Simulation summary

GGA-PBE run on CdSnO3 (cadmium metastannate) (C2/m), (001) slab, 7.0 Å thick film (remark: doubtful: it includes the strain energy of another functional's geometry) finished: surface energy = 0.81 J/m²
GGA-PBE run on Ba3BAsO3 (P63/mmc), point defect F_O, x_F = 16.7% (remark: doubtful: the moment doesn't fit the electron count, so bands are partly filled on this k-mesh) finished: M_tot per cell = 0.744 μB, maximum local spin moment = 0.034 μB
LAK run on WN (tungsten mononitride) (P63/mmc), neutral point defect H_i, supercell size: 36 atoms finished: average DOS within approximately ±0.4 eV of the Fermi level = 0.382 states/eV per atom
HSE run on In2PAs (P213) finished: calculated band-gap energy = 0.00 eV
rVV10 run on H2CrO2 (Cmc21) (remark: not the ground state) finished: average volume per atom = 9.3 Å³ per atom
HSE06@PBE run on alpha-tin monoselenide, 2D sheet, 2L finished: VBM depth below vacuum = 4.66 eV; vs expt.: SnSe (orthorhombic (GeS-type, Pnma)): ionisation energy = 4.92 eV ((100) face, XPS secondary cut-off)
PET-OMat-S (machine-learned potential) run on Hg5S2Se2Te (Imm2) finished: wavenumber of the lowest-lying optical phonon at the Brillouin zone centre (negative if imaginary) = 13.33 cm⁻¹
SevenNet-l3i5 (machine-learned potential) run on GeSi4 (Cm) finished: average volume per atom = 21.0 Å³ per atom
r²SCAN run on MgCdZn2O4 (Amm2) finished: bulk modulus = 118 GPa
r²SCAN run on La3ScO6 (Amm2), point defect F_O (next to 5 La, 2 O and 1 Sc), x_F = 16.7% finished: M_tot per cell = 1 μB, maximum local spin moment = 0.182 μB
GGA-PBE run on AlB2-type TaB2 (P6/mmm), P substituting for B, under +0.75% of biaxial strain in the (0001) plane, 6.25% P finished: lattice parameter a = 3.121 Å, unit-cell parameter c = 3.392 Å, mean dopant–neighbour distance over the 3 closest atoms = 1.914 Å, change in average atomic volume = 2.649 %
r2SCAN+D3(BJ) run on In4Se3S (P3m1), neutral S vacancy, 32-atom cell finished: mean outward displacement of first-shell atoms from the defect site = -0.220 Å, greatest distance moved by any host atom = 0.220 Å
GGA-PBEsol run on TaNbO5(010) surface (P21/m), 9.6 Å thick film finished: VBM depth below vacuum = 6.19 eV
GGA-PBE run on monoclinic zirconium dioxide(001) surface (P21/c), 10.6 Å thick film finished: VBM depth below vacuum = 7.12 eV
PET-OMAD-S+D3(BJ) (machine-learned potential) run on Ge2AsP (Cm) finished: average volume per atom = 19.9 Å³ per atom
LAK run on Nb2CN (R-3m), neutral point defect C_N, 28 atoms per supercell, pure elements as reference (remark: doubtful: it includes the strain energy of another functional's geometry) finished: formation energy E_f = 1.03 eV
MACE-MPA-0 (machine-learned potential) run on delta-titanium hydride(111) surface, 23.0 Å thick film finished: surface energy = 1.42 J/m²
HSE run on LiCl (lithium chloride) (P63mc), (10-10) slab, 13.6 Å thick film finished: electron affinity (EA) = 1.43 eV
LDA run on CSi3(11-20) surface (P3m1), 6.8 Å thick film finished: electron affinity (EA) = 4.63 eV
r²SCAN run on CrSi2-type niobium digermanide(0001) surface, 9.1 Å thick film finished: work function φ = 4.28 eV
r²SCAN run on Mo3InTe3 (P63/m), (0001) surface, 6.9 Å film finished: surface energy = 0.81 J/m²
PBE+D3(BJ) run on Zr2SSeTe2 (P3m1), point defect As_Te (site 1 of 2), 1 in every 8 substituted finished: average DOS within approximately ±0.4 eV of the Fermi level = 0.394 states/eV per atom
WC run on Li2AgAl (F-43m), neutral point defect V_Li (next to 4 Ag and 4 Li), 32 atoms per supercell, pure elements as reference (remark: doubtful) finished: formation energy E_f = 1.45 eV
GGA-PBEsol run on NbP2 (niobium diphosphide) (C2/m), (100) slab, 11.6 Å thick film finished: nearest-neighbor distance averaged over all atoms = 2.404 Å, extent of the slab's atomic coordinates along the surface normal = 10.04 Å, separation of the closest pair of atoms = 2.190 Å